Computed values

We ran MS1 on S3Se2Sn3Te (P3m1) (remark: doubtful: it includes the strain energy of another functional's geometry) and found that its enthalpy of formation is -0.28 eV/atom. We ran r2SCAN+D3(BJ) on O11Sc2Si4 (P-1) (at 3 GPa) and found that its distance from oxygen to the furthest atom in its first coordination sphere is 1.811 Å and its volume change is -4.507 %. We ran r²SCAN on SnTe4Y4 (C2/m) and found that its enthalpy of formation is -1.54 eV/atom. We ran PBEsol+DMFT on Ga2NiRh3 (P-3m1) (-3% uniaxial strain along [1-100], other dimensions held) and found that its calculated electronic band gap is 0.00 eV. We ran GW (G0W0@PBE) on Ba2YNbO6 (Fm-3m) (+1% uniaxial strain along [111]) and found that its calculated minimum direct band gap is 4.441 eV. Measurements on unstrained Ba2YNbO6 (Fm-3m) find a band gap of 3.8 eV (powder, diffuse reflectance). When Ge2NbSi4W2 (Fmm2) is calculated with GGA-PBEsol, the bulk modulus B is 203 GPa. When ScRuCuSn (F-43m) is calculated with HSE (remark: doubtful: it includes the strain energy of another functional's geometry), the enthalpy of formation is -0.43 eV/atom. We ran GGA-PBEsol on In2MgPd5 (I4/mmm) and found that its electronic DOS in a window of about ±0.2 eV centered on the Fermi energy is 0.362 states/eV per atom, its C11 is 242.6 GPa, its C12 is 55.57 GPa, its C13 is 123.2 GPa, its C33 is 201.5 GPa and its C44 is 68.82 GPa.